Calculated properties

MnAgAl₂ (space group P4/mmm), Fe incorporated on the Mn sublattice, 1 in 8 by DFT (r2SCAN) => density of states within about 0.4 eV of the Fermi energy 0.337 states/eV per atom, spin polarization around the Fermi energy -9.18 %, total spin moment per cell 22.23 μB, maximum local spin moment 3.105 μB
CaIr2SiGe (space group P4/nmm) by r²SCAN+D3(BJ)-ATM => density of states within about 0.4 eV of the Fermi energy 0.409 states/eV per atom
L12 CrPt₃ (space group Pm-3m), In incorporated on the Cr sublattice, 1 in 8 by DFT (r2SCAN) (remark: doubtful) => total spin moment per cell 21.2 μB
MgHgTe₂ (space group Pmn2₁) by mBEEF => V/N 34.2 Å³/atom
Ir₃Co (space group P-6m2) by vdW-DF2 => density of states within about 0.4 eV of the Fermi energy 1.255 states/eV per atom, spin polarization around the Fermi energy -1.03 %, maximum local spin moment 1.512 μB
chalcopyrite magnesium silicon phosphide, Pd incorporated on the Si sublattice, 1 in 16 by DFT (LDA) (remark: doubtful: the moment doesn't fit the electron count, so bands are partly filled on this k-mesh) => total spin moment per cell 1.498 μB, maximum local spin moment 0.318 μB
Li₂AlBS₄ (space group I-4) by DFT (r2SCAN) => a-axis length 5.476 angstrom, cell length c 9.263 angstrom
Ti₃Co₂Al₃ (space group P-62m) by EAM (force field) (remark: doubtful: it relaxed to a cell whose proportions differ from the given one's by over 8%) => softest optical mode frequency at q = 0 (negative if unstable) 62.31 cm⁻¹
CdAg11Al20 (space group I-4m2) by SCAN => density of states within about 0.4 eV of the Fermi energy 0.360 states/eV per atom
MnCoP₆ (space group C2/m), neutral missing P atom (site 2 of 4), 32-atom cell by DFT (LDA) => density of states within about 0.4 eV of the Fermi energy 0.461 states/eV per atom, spin polarization around the Fermi energy -54.14 %, total spin moment per cell 6.742 μB, maximum local spin moment 2.270 μB
SnGe₃ (space group I-42d) by hybrid DFT (HSE06) (remark: doubtful) => calculated VBM–CBM gap 0.23 eV
TiHf₄NbC₆ (space group P3m1), Zr incorporated on the Hf sublattice (site 1 of 4), 1 in 16 by MVS => density of states within about 0.4 eV of the Fermi energy 0.176 states/eV per atom
rocksalt yttrium nitride by PET-OMat-S (machine-learned potential) => V/N 14.7 Å³/atom [measured: volume 14.65 Å³/atom (diffraction)]
MnAu₄Ag (space group P4/mmm), (101) surface plane, 12.5 Å film by r²SCAN+rVV10 (remark: not the ground state) => net spin moment 0.76 Bohr magnetons per atom
CrB-type YGe by PBEsol+D3(BJ) => density of states within about 0.2 eV of the Fermi energy 0.473 states/eV per atom, avg. Fermi velocity vF 4.853 10⁵ m/s
Ca₃RuO₆ (space group R-3), S incorporated on the O sublattice (site 2 of 2), 1 in 24 by DFT (r2SCAN) => calculated largest eigenvalue gap in the neighborhood of the Fermi level 0.291 eV, calculated energy of the lowest unoccupied state relative to the highest occupied state 0.000 eV
Mg₄PdAg₂ (space group R-3m), neutral antisite Mg on the Pd sublattice, 28-atom cell by DFT (r2SCAN) => mean radial shift ⟨Δr⟩ of the defect's first neighbours (negative if inward) 0.049 angstrom, largest displacement magnitude among host-lattice atoms 0.130 angstrom
BaIr₈P₄ (space group I4/m) by PET-OMat-S (machine-learned potential) => B0 199 GPa
Cs2SeS2 (space group Cmc21) by DFT (r2SCAN) => a-axis length 7.792 angstrom, lattice parameter b 11.19 angstrom, cell length c 8.207 angstrom
Sn4Ge11Si (space group P3m1), neutral Sn vacancy (site 4 of 4), 48-atom cell by DFT (PBEsol) (remark: doubtful: a label or description may not fit the structure that was computed) => density of states within about 0.4 eV of the Fermi energy 0.165 states/eV per atom
Ba₂ZnNAs (space group P2₁/m), (010) surface plane, 6.2 Å film by DFT (PBEsol) => electron affinity 2.84 eV
BiNiF₆ (space group R-3) by hybrid DFT (HSE06) (remark: doubtful) => spin polarization around the Fermi energy -12.70 %
MgLaAg₂ (space group P6₃/mmc), (11-20) surface plane, 9.6 Å film by PET-OMat-S (machine-learned potential) => γ_surf 0.79 J/m2
Ag₇Cu (space group Fm-3m), Zn incorporated on the Cu sublattice, 1 in 4 by SCAN+rVV10 => density of states within about 0.4 eV of the Fermi energy 0.259 states/eV per atom
In₂STe₂ (space group Cm), neutral missing In atom, 35-atom cell, from the pure elements by r²SCAN+D4 (remark: doubtful: it includes the strain energy of another functional's geometry) => E_f 3.35 eV
SrAu₆Ge (space group R-3m), (11-20) surface plane, 17.1 Å film by DFT (PBEsol) => density of states within about 0.2 eV of the Fermi energy 0.301 states/eV per atom
FrTlCl₃, thin (110)-oriented layer, about 8 Å thick, with F for the outermost Cl by hybrid DFT (HSE06) => calculated min. direct gap 3.316 eV
RhCo3 (space group P4/mmm) by N12 => net spin moment 1.35 Bohr magnetons per atom
Y₂AuZn₇ (space group P-4m2), neutral antisite Zn on the Y sublattice, 30-atom cell by hybrid DFT (HSE06) => density of states within about 0.4 eV of the Fermi energy 0.413 states/eV per atom
CoPtF₆ (space group P-31c) by AM05 => c33 107.0 GPa, c44 49.17 GPa, maximum local spin moment 2.634 μB, νH 0.310
melilite-type Sr₂MnGe₂OS₆, P incorporated on the O sublattice, 1 in 4 by DFT (r2SCAN) (remark: not the ground state) => a-axis length 9.618 angstrom, cell length c 6.291 angstrom, average bond length at the dopant site (2 nearest neighbors) 2.238 angstrom, lattice volume change on a per-atom basis 2.748 %
Ru₃CoAl₄ (space group I4/mmm), (100) surface plane, 10.4 Å film by mBEEF => calculated VBM–CBM gap 0.00 eV